First-principles data

* Rb3LaI6 (space group C2/m): DFT (PBEsol) atomic volume 50.9 Å³/atom
* cubic tantalum carbide, ε_[111] = +3%, uniaxial: DFT (PBEsol) atomic volume 11.1 Å³/atom; vs lab value: unstrained TaC (Fm-3m): volume = 11.04 Å³/atom (diffraction)